[rev-vdW-DF2] PtO [P42/mmc]: volume per atom = 13.0 Å^3/atom [measured: volume = 12.34 Å³/atom (diffraction)]
[r2SCAN+U] Ra5Ni5F29 [P1, no. 1]: mass density = 5.73 g/cm³, E_compound − E_competing phases = 22 meV/atom
[HSE06] TlBiTe2 [P63/mmc, no. 194]: theoretical direct band gap = 0.95 eV
[HSEsol] KZnAs [P63/mmc, no. 194]: ΔH_f = -0.54 eV atom⁻¹
[r2SCAN] LaGdAu2 [Fm-3m, no. 225]: ΔH_f = -0.82 eV atom⁻¹
[r2SCAN+rVV10] Sr2AuO2I [R-3m]: magnetic moment per atom = 0.00 μ_B/atom
[PBEsol+DMFT at 600 K with a fixed double counting, paramagnetic] Ni2H [P-3m1, no. 164], double counting: fixed, kelvin: 600: DMFT bandgap E_g in the PM phase = 0.0 eV, correlation-induced mass enhancement calculated with DMFT = 1.9, coefficient of the T-linear electronic heat capacity per formula unit in DMFT = 16.3 mJ/(mol K²), largest screened local moment along one axis from paramagnetic DMFT = 0.2 Bohr magnetons, highest DMFT-calculated instantaneous local moment along the quantization axis = 1.01 Bohr magnetons
[r2SCAN+U+rVV10] Na2Fe3O6 [P-1]: volume per atom = 11.4 Å^3/atom
[r2SCAN] Sc3VH8 [Pm-3m, no. 221]: mass density = 3.29 g/cm³, E_compound − E_competing phases = 12 meV/atom, crystal binding energy relative to isolated atoms = 3.57 eV atom⁻¹, electronic DOS g(E_F) = 0.06 per eV per atom
[HSE06] Li2BeGeO4 [I-4, no. 82]: theoretical direct band gap = 6.53 eV
[r2SCAN] Ni2ZnB [P21/m, no. 11]: magnetic moment per atom = 0.00 μ_B/atom
[r2SCAN] Co3Ge [Fm-3m, no. 225]: bulk modulus K = 198 GPa
[r2SCAN+rVV10] Tl3NbTe4 [P63]: magnetic moment per atom = 0.00 μ_B/atom
[PBE] SrGa2As2 [R-3m, no. 166]: magnetic moment per atom = 0.00 μ_B/atom
[r2SCAN+rVV10] Ra4AcSbPo4 [I4/m]: volume per atom = 47.2 Å^3/atom
[r2SCAN+U fit to orders] CsMnCl4 [R-3, no. 148], transition: Curie: paramagnetic Curie temperature θ_p by total-energy mapping of magnetic orders = 292 K, magnon bandwidth W from a fit to the energies of magnetic configurations = 75 meV, D_sw (energy-mapping method) = 167 meV Å²
[DD-RSH-CAM with spin-orbit coupling] Cs2CaBr4 [I4/mmm, no. 139]: theoretical DD-RSH-CAM direct–fundamental gap difference E_g,dir − E_g = 0.03 eV
[r2SCAN+U] VSiF6 [P-31c, no. 163]: volume per atom = 11.0 Å^3/atom
[PBE] SrMgAg2 [Fm-3m, no. 225]: magnetic moment per atom = 0.00 μ_B/atom
[r2SCAN] LuCoB4 [Cmcm]: theoretical energy gap = 0.00 eV
[r2SCAN] ScMg5Au4 [R-3m, no. 166]: mass density = 8.56 g/cm³, E_compound − E_competing phases = 30 meV/atom, crystal binding energy relative to isolated atoms = 3.21 eV atom⁻¹, electronic DOS g(E_F) = 0.33 per eV per atom
[r2SCAN] heideite (FeTi2S4): magnetic moment per atom = 0.31 μ_B/atom
[PBE] Sc2Be15Zn2 [R-3m, no. 166]: mass density = 3.09 g/cm³, E_compound − E_competing phases = 49 meV/atom, crystal binding energy relative to isolated atoms = 3.64 eV atom⁻¹, electronic DOS g(E_F) = 0.21 per eV per atom
[PBE] GdPdAl [P-62m]: theoretical energy gap = 0.00 eV